Calculated properties

NbRuB (001) [Pmma, #51] was studied in DFT-r2SCAN, where its workfunction equals 4.82 eV.

Within DFT-r2SCAN, FeCo₄Ni₄ [I4/mmm, #139] is found to have a maximum local moment m_max of 2.98 μB, a saturation magnetisation μ_0M_s of 1.55 T, a Fermi-level spin polarization magnitude of 73 % and a FM stabilisation energy against the most favourable competing order of 123 meV per magnetic atom.

HoTi₅₃C₂₇N₂₇ [P1, #1] was studied in DFT-r2SCAN, where its mass density equals 5.30 g/cm^3, its energy relative to competing phases equals 26 meV/atom and its N(EF) equals 0.32 per eV per atom.

Na2ZnSe2 [Ibam] was studied in DFT-HSE06, where its computed bandgap energy equals 2.88 eV. When it is measured, the band gap is 2.9 eV (powder, diffuse reflectance).

Within r2SCANh, CaZnO2 [Pnma] is found to have a mean atomic volume of 11.8 Å³ per atom.

La2(CN2)3 [C2/m] was studied in DD-r2SCANH with spin-orbit coupling, where its computed bandgap energy equals 4.63 eV.

U₂C₂Se (01-13) [P-3m1, #164] was studied in r2SCAN+rVV10, where its surface energy equals 1.51 J m⁻².

CuCd₂InS₄ [I-42m, #121] was studied in derived from HSE06, and from the study of doping limits (r2SCAN, against HSE06's band edges), where its Fermi energy range ΔEF between the two doping limits equals 0.99 eV.

Within DFT-r2SCAN, Ti₃FeAs₂ [P-4m2, #115] is found to have a net magnetic moment μ of 0.00 μB/atom.

V(O)[0] in NpTi₂O₆ [C2/m, #12] (oxygen-rich environment) was studied in DFT-r2SCAN, where its formation energy E_f equals 5.33 eV.

Within r2SCAN+rVV10, Sr₃TeO₆ [P2₁/c, #14] is found to have a shear elastic modulus of 55 GPa and a tensile modulus of 142 GPa.

HfPdCuIn [F-43m, #216] was studied in DFT-r2SCAN, where its shear elastic modulus equals 43 GPa and its tensile modulus equals 118 GPa.

ScZr₂N₃ [P-3m1, #164] was studied in DFT-r2SCAN, where its mass density equals 6.30 g/cm^3, its energy relative to competing phases equals 12 meV/atom, its cohesive energy of the solid equals 7.00 eV/atom and its N(EF) equals 0.26 per eV per atom.

Cs₂Zn₃S₄ (112) [Ibam, #72] was studied in DFT-r2SCAN, where its surface energy equals 0.36 J m⁻².

Ba₃Bi₂MgO₉ (10-13) [P6₃/mmc, #194] was studied in r2SCAN+rVV10 (remark: may be polar), where its surface energy equals 1.19 J m⁻².

Within DFT-r2SCAN, Ti3C2N [Immm] is found to have a compression modulus of 276 GPa.

The (0001) surface of ZrFe6Ge6 [P6/mmm] was studied in DFT-r2SCAN, where its surface energy equals 1.37 J m⁻².

Within r2SCAN+rVV10, PbGe3Se4 [Pm] is found to have a mean atomic volume of 24.8 Å³ per atom.

MgNb₃O₈ [Cm, #8] was studied in DFT-r2SCAN, where its mean atomic volume equals 13.3 Å³ per atom.

ordered Mg₀.₇₅Hg₀.₂₅Te (210) [P-43m, #215] was studied in DFT-r2SCAN, where its surface energy equals 0.36 J m⁻².

Rb₂Pd₃Se₄ [Fddd, #70] was studied in DFT-HSE06, where its computed bandgap energy equals 1.67 eV.

V(O)[0] in double perovskite LiLa₂RuO₆ (oxygen-rich environment) was studied in r2SCAN+U, where its formation energy E_f equals 3.69 eV.

Co (111) [Fm-3m, #225] (nonmagnetic calculation) was studied in r2SCAN+rVV10, where its workfunction equals 5.34 eV. As measured, Co (fcc, Fm-3m) has a work function of 5 eV.

The (11-20) surface of Zr6FeAl2 [P-62m] was studied in the study of adsorption in BEEF-vdW (on RPBE's structures), where its standard deviation of the hydrogen adsorption energy over the BEEF-vdW ensemble equals 0.07 eV.